{"formula": "tetragonal Ta3SnH2", "sg": "P42/mmc", "xc": "r2SCAN", "volume [Å³/atom]": 13}
{"formula": "hexagonal ThIn2", "sg": "P6/mmm", "xc": "r2SCAN", "volume [Å³/atom]": 27}
{"formula": "orthorhombic Ca2Ru2Si", "sg": "Immm", "xc": "r2SCAN", "volume [Å³/atom]": 20}
{"formula": "tetragonal Cd7Se6Cl2", "sg": "P-4m2", "xc": "r2SCAN+rVV10", "volume [Å³/atom]": 28}
{"formula": "Zr2TlN", "sg": "P63/mmc", "xc": "r2SCAN", "volume [Å³/atom]": 18}
{"formula": "Th2MoC2", "sg": "I4/mmm", "xc": "r2SCAN", "volume [Å³/atom]": 19}
{"formula": "orthorhombic MoNiB2", "sg": "Pnma", "xc": "r2SCAN", "volume [Å³/atom]": 9}
{"formula": "Rh3InGeSe2", "sg": "R-3m", "xc": "r2SCAN", "volume [Å³/atom]": 18}
{"formula": "monoclinic K2MoO4(CO2)", "sg": "C2", "xc": "r2SCAN", "volume [Å³/atom]": 19}
{"formula": "orthorhombic ScHICl", "sg": "Cmc21", "xc": "HSE06+D3", "volume [Å³/atom]": 19}
{"formula": "cubic Li6MgF8", "sg": "Fm-3m", "xc": "r2SCAN", "volume [Å³/atom]": 9}
{"formula": "cubic RbCdSb", "sg": "P213", "xc": "r2SCAN", "volume [Å³/atom]": 38}
{"formula": "TiSe2", "sg": "P63/mmc", "experiment": "TiSe2 (P-3m1): volume = 21.60 Å³/atom (diffraction)", "xc": "HSE06+D3", "volume [Å³/atom]": 21}
{"formula": "rhombohedral La2Ir3Ge", "sg": "R-3m", "xc": "PBE", "volume [Å³/atom]": 19}
{"formula": "monoclinic Ca2Pd2In", "sg": "C2/c", "xc": "r2SCAN", "volume [Å³/atom]": 23}
{"formula": "cubic Na3SeF", "sg": "Pm-3m", "xc": "r2SCAN+rVV10", "volume [Å³/atom]": 18}